{"formula": "InGaS₂", "case": "two-dimensional structure", "xc": "DFT-LDA", "remark": "doubtful: the cell and its end members may not have kept one structure", "energy of mixing from InS and GaS as such sheets [meV/atom]": 9.258}
{"formula": "Ba₃Pb₂Ge₇", "sg": "C2/m", "xc": "DFT-LDA", "remark": "doubtful: it includes the strain energy of another functional's geometry", "energy of formation [eV/atom]": -0.28}
{"formula": "cubic Nb₃Sn", "case": "neutral tin vacancy, supercell size: 32 atoms, chemical potential limit: Sn-rich", "xc": "LAK", "remark": "doubtful: it includes the strain energy of another functional's geometry", "defect formation energy [eV]": 3.96}
{"formula": "NaLi₅Sb₂", "sg": "P3m1", "xc": "DFT (PBEsol)", "bulk modulus [GPa]": 28}
{"formula": "W₂CSi (11-20) surface", "sg": "P-6m2", "case": "slab thickness = 5.9 Å", "xc": "r2SCAN meta-GGA", "surface energy [J/m2]": 2.67}
{"formula": "BaSrF₄ (1 0 0) surface", "sg": "P4/nmm", "case": "slab thickness = 4.2 Å", "xc": "r2SCAN meta-GGA", "surface energy [J/m2]": 0.50}
{"formula": "WC-type NbN", "sg": "P-6m2", "case": "(11-20) surface, 5.9 Å film", "xc": "optB88-vdW", "density of states within about 0.2 eV of the Fermi level [states/eV per atom]": 0.647}
{"formula": "SnSi₄C₃Ge₂ (11-20) surface", "sg": "R3m", "case": "slab thickness = 3.5 Å", "xc": "WC", "electron affinity [eV]": 4.04}
{"formula": "H₂FeO₂", "case": "two-dimensional structure", "xc": "HSE03", "remark": "doubtful: the result may owe much to the strain of another method's geometry", "electron affinity [eV]": 1.25}
{"formula": "Fe₃CoNi₂", "sg": "Pmmm", "case": "gallium-for-nickel substitution, 1 in every 12 substituted", "xc": "r2SCAN meta-GGA", "density of states within about 0.4 eV of the Fermi level [states/eV per atom]": 0.761, "spin polarisation near the Fermi level [%]": -63.70, "net spin moment of the cell [μB]": 68.32, "largest spin moment on one atom [μB]": 2.948}
{"formula": "Al₃InSbAs₃", "sg": "R3m", "xc": "DFT (PBE)", "energy of formation [eV/atom]": -0.32}
{"formula": "m-LaNbO₄ (0 1 0) surface", "case": "slab thickness = 17.1 Å", "experimental value": "bulk LaNbO4 (monoclinic fergusonite, C2/c): band gap 4.35 eV (powder, UV-vis diffuse reflectance)", "xc": "HSE06@PBE", "calculated smallest direct gap [eV]": 5.547}
{"formula": "Ti", "case": "slab model of the (001) surface, slab thickness of about 12 Å", "xc": "DFT (PBE)", "density of states within about 0.2 eV of the Fermi level [states/eV per atom]": 2.126}
{"formula": "1T-SnSe₂", "sg": "P-3m1", "case": "two-dimensional structure, 1L", "xc": "r2SCAN+rVV10", "ionization energy [eV]": 6.30}
{"formula": "ZrP₂ (0 1 0) surface", "sg": "Pnma", "case": "slab thickness = 3.5 Å", "xc": "DFT-LDA", "remark": "doubtful", "density of states within about 0.2 eV of the Fermi level [states/eV per atom]": 0.305}
{"formula": "α-Ta", "case": "molybdenum on a lattice site, 1 in every 32 substituted", "xc": "DFT (PBE)", "substitution energy [eV]": -0.36}
{"formula": "L1₁-ordered PtCu (11-20) surface", "case": "slab thickness = 5.5 Å", "xc": "PET-OMAD-S (machine-learned potential)", "surface energy [J/m2]": 2.17}
{"formula": "NiAg₃In₈", "sg": "P422", "xc": "DFT (PBE)", "density [g/cm³]": 8.101, "mean distance to the nearest neighbour [Å]": 2.836, "lattice constant a [Å]": 6.861, "lattice constant c [Å]": 5.665, "mean distance from Ag to its 10 nearest neighbours [Å]": 2.956, "mean distance from Ni to its 10 nearest neighbours [Å]": 2.837}
{"formula": "Pt₂CoNiCu₄Al₈", "sg": "Fmm2", "xc": "PW91", "remark": "doubtful: it includes the strain energy of another functional's geometry", "energy of formation [eV/atom]": -0.49}
{"formula": "MgAlInS₄", "sg": "Imma", "xc": "HSE06 hybrid DFT", "remark": "doubtful: it includes the strain energy of another functional's geometry", "energy of mixing from MgIn2S4 and MgAl2S4 in the Fd-3m structure [meV/atom]": 18.77}
{"formula": "In2Ga3N5", "sg": "C2", "case": "neutral N vacancy (site 2 of 3), 30-atom cell, from the pure elements", "xc": "DFT (PBEsol)", "defect formation energy [eV]": 2.44}
{"formula": "WN", "sg": "P6₃mc", "case": "neutral tungsten vacancy, supercell size: 36 atoms, chemical potential limit: W-rich", "xc": "r2SCAN meta-GGA", "remark": "doubtful: it includes the strain energy of another functional's geometry", "defect formation energy [eV]": 1.68}
{"formula": "TaNbN2", "sg": "Pmc21", "case": "(010) surface, 17.2 Å film", "xc": "rev-vdW-DF2", "density of states within about 0.2 eV of the Fermi level [states/eV per atom]": 0.362}
{"formula": "PbO-type FeTe", "case": "two-dimensional structure, 4-layer", "xc": "rev-vdW-DF2", "mean distance to the nearest neighbour [Å]": 2.561, "height between the outermost atoms [Å]": 23.28, "mean spacing of the layers [Å]": 6.533}